In the lab, unstrained RhIn (Pm-3m) shows a volume of 16.32 Å³/atom (diffraction). LDA gives CsCl-type RhIn (Pm-3m) (+0.8% biaxial strain in the (110) plane) an atomic volume of 16.0 Å³/atom.
MACE-MPA-0 (machine-learned potential) predicts that C49 HfSi$_2$ (Cmcm, No. 63) (at 8 GPa) (remark: without LO-TO splitting) has a highest optical phonon frequency at Γ of 434 cm⁻¹.
PBEsol predicts that orthorhombic Mg4STeSe2 (Amm2) has a CBM effective mass of 0.20 m_e.
LDA predicts that hexagonal Mg$_6$SeS$_5$ (P$\bar{6}$2m, No. 189) (remark: doubtful: it includes the strain energy of another functional's geometry) has a formation enthalpy of -1.52 eV per atom.
r2SCAN predicts that Cs2OsO2F4 (C2/m) (-1.2% uniaxial strain along [001]) has a minimum optical phonon frequency ω$_{min}$ at the Γ point (imaginary modes negative) of 58.20 cm⁻¹, a mean high-frequency relative permittivity of 2.627 and an orientationally averaged refractive index in the long-wavelength limit of 1.621.
PBEsol gives VRuCo2 (P4/mmm) an electronic DOS in a window of about ±0.2 eV centered on the Fermi energy of 0.994 states/eV per atom, a mean Fermi velocity ⟨v$_F$⟩ of 3.265 10⁵ m/s, a Voigt–Reuss–Hill shear modulus of 152.9 GPa, an E$_{VRH}$ of 389.3 GPa, an elastic stiffness constant C$_{11}$ of 404.2 GPa and an elastic stiffness constant C$_{12}$ of 242.7 GPa.
DD-PBE0+SOC gives YWN3 (R3c) a calculated E$_g$^dir of 2.117 eV.
PBEsol predicts that trigonal Co$_2$TaAs$_2$ (P$\bar{3}$m1, No. 164) (on the lattice of TaCo2P2) (remark: without LO-TO splitting) has a highest optical phonon frequency at Γ of 407 cm⁻¹.
HSE06 predicts that MgCdHgZnO4 (Cm) has a calculated electronic band gap of 1.14 eV.
PBEsol predicts that rhombohedral Na$_2$SiSeO$_6$ (R3, No. 146) (on the lattice of Na2SiTeO6) has a minimum optical phonon frequency ω$_{min}$ at the Γ point (imaginary modes negative) of 172.7 cm⁻¹, a mean high-frequency relative permittivity of 3.505, an orientationally averaged refractive index in the long-wavelength limit of 1.872 and a birefringence (n$_e$ − n$_o$) of -0.319.
MS-B86bl gives wurtzite BeO (P63mc) (+2% biaxial strain in the (10-10) plane, other dimensions held) an energy relative to the unstrained structure of 8.501 meV per atom and a direction-averaged in-plane stress σ$_{ip}$ (positive for tension) of 9.769 GPa.
PBEsol predicts that cubic W$_2$NbTa (Fm$\bar{3}$m, No. 225) has an atomic volume of 16.5 Å³/atom.
PBEsol gives tetragonal GaAu$_3$Mg$_4$ (P4/mmm, No. 123) a formation enthalpy of -0.49 eV per atom.
HSE06 predicts that cubic CuWTa$_2$ (Fm$\bar{3}$m, No. 225) has a calculated electronic band gap of 0.00 eV.
HSE06 gives trigonal B$_6$SbP$_5$ (P31m, No. 157) (remark: doubtful: it includes the strain energy of another functional's geometry) a formation enthalpy of -0.30 eV per atom.
AFQMC gives CsTlI2 (R3m) a crystal binding energy relative to isolated atoms of 2.706 eV per atom.